Simulation summary

- Ti$_{4}$AgAu$_{5}$ (Cmmm, #65): r2SCAN meta-GGA (remark: doubtful: the cells may be in different spin or electronic states, so their differences needn't come from the stated change) volumetric mass density 12.56 g/cm^3, ⟨d$_{NN}$⟩ 2.768 Å, length of lattice vector a 4.803 Å, unit cell dimension b 14.72 Å, c 4.803 Å, average distance between Au and its 10 nearest neighbours 2.839 Å
- V2AlGa2 (P1): r2SCAN meta-GGA volumetric mass density 6.247 g/cm^3, ⟨d$_{NN}$⟩ 2.602 Å, average distance between Al and its 12 nearest neighbours 2.760 Å, average distance between Ga and its 12 nearest neighbours 2.747 Å
- Lu$_{2}$Ge$_{2}$O$_{7}$ (C2/m, #12): r2SCAN meta-GGA volumetric mass density 6.708 g/cm^3, ⟨d$_{NN}$⟩ 1.832 Å, length of lattice vector a 6.878 Å, unit cell dimension b 9.020 Å, c 4.959 Å, ∠(a, c) of the conventional cell 102.3 deg
- ScSb$_{3}$Se$_{4}$TeS (Pm, #6): HSE06+D3 volumetric mass density 5.336 g/cm^3, ⟨d$_{NN}$⟩ 2.671 Å, length of lattice vector a 7.025 Å, unit cell dimension b 3.967 Å, c 10.15 Å, ∠(a, c) of the conventional cell 103.1 deg
- Cs2Rh2SeS3 (Cm): HSE06 hybrid DFT volumetric mass density 5.853 g/cm^3, ⟨d$_{NN}$⟩ 2.657 Å, length of lattice vector a 15.09 Å, unit cell dimension b 3.766 Å, c 6.524 Å, ∠(a, c) of the conventional cell 98.06 deg
- ordered Sn$_{0.25}$Ge$_{0.75}$Te (Cmc2$_{1}$, #36): rev-vdW-DF2 volumetric mass density 6.039 g/cm^3, ⟨d$_{NN}$⟩ 2.811 Å, length of lattice vector a 8.566 Å, unit cell dimension b 9.136 Å, c 11.90 Å, average distance between Sn and its 3 nearest neighbours 3.018 Å
- TiPtS$_{2}$Te$_{2}$ (P1, #1): r2SCAN+rVV10 volumetric mass density 6.819 g/cm^3, ⟨d$_{NN}$⟩ 2.459 Å, average distance between S and its 3 nearest neighbours 2.422 Å
- BaPbSr$_{2}$Hf$_{2}$S$_{8}$ (Amm2, #38): HSE06 hybrid DFT volumetric mass density 5.116 g/cm^3, ⟨d$_{NN}$⟩ 2.599 Å, length of lattice vector a 6.945 Å, unit cell dimension b 6.947 Å, c 15.25 Å, average distance between Ba and its 9 nearest neighbours 3.334 Å
- ordered Al$_{0.75}$Ga$_{0.25}$O (C2, #5): DFT (PBEsol) volumetric mass density 3.476 g/cm^3, ⟨d$_{NN}$⟩ 1.897 Å, length of lattice vector a 4.997 Å, unit cell dimension b 8.300 Å, c 5.000 Å, ∠(a, c) of the conventional cell 98.54 deg
- ordered Zr$_{2}$Se$_{0.5}$S$_{0.5}$ (C2/m, #12): r2SCAN meta-GGA volumetric mass density 6.213 g/cm^3, ⟨d$_{NN}$⟩ 2.695 Å, length of lattice vector a 24.96 Å, unit cell dimension b 3.479 Å, c 6.036 Å, ∠(a, c) of the conventional cell 103.9 deg
- orthorhombic Ca2HFBrCl (I212121): r2SCAN+D3(BJ) volumetric mass density 3.273 g/cm^3, ⟨d$_{NN}$⟩ 2.528 Å, length of lattice vector a 5.390 Å, unit cell dimension b 5.407 Å, average distance between Br and its 8 nearest neighbours 3.113 Å, average distance between Cl and its 8 nearest neighbours 3.020 Å
- BaCa$_{2}$Ni$_{3}$Sn$_{3}$Ge$_{6}$ (Fmm2, #42): r2SCAN meta-GGA volumetric mass density 6.330 g/cm^3, ⟨d$_{NN}$⟩ 2.602 Å, length of lattice vector a 6.397 Å, unit cell dimension b 19.09 Å, c 10.19 Å, average distance between Ba and its 17 nearest neighbours 3.455 Å
- Ta$_{2}$Ga$_{2}$O$_{2}$BrCl$_{7}$ (P1, #1): rev-vdW-DF2 volumetric mass density 4.360 g/cm^3, ⟨d$_{NN}$⟩ 2.351 Å, length of lattice vector a 6.525 Å, unit cell dimension b 7.745 Å, c 8.101 Å, avg. NN distance (Cl) 2.391 Å
- Ta$_{2}$MoMnRu$_{2}$ (I4mm, #107): r2SCAN meta-GGA volumetric mass density 13.25 g/cm^3, ⟨d$_{NN}$⟩ 2.650 Å, length of lattice vector a 4.251 Å, c 19.83 Å, average distance between Ta and its 14 nearest neighbours 2.860 Å, average distance between Mo and its 14 nearest neighbours 2.892 Å
- W2Co3 (Fdd2): r2SCAN meta-GGA volumetric mass density 14.68 g/cm^3, ⟨d$_{NN}$⟩ 2.369 Å, length of lattice vector a 8.168 Å, unit cell dimension b 11.76 Å, c 5.129 Å, average distance between W and its 8 nearest neighbours 2.553 Å
- Rb$_{2}$SnI$_{6}$ (P2$_{1}$/c, #14): r2SCAN meta-GGA volumetric mass density 4.364 g/cm^3, ⟨d$_{NN}$⟩ 3.078 Å, length of lattice vector a 8.154 Å, unit cell dimension b 8.282 Å, c 14.31 Å, ∠(a, c) of the conventional cell 124.1 deg; vs measured: a = 7.943, b = 7.976 Å (100 K, synchrotron powder XRD, on the paper's own axes)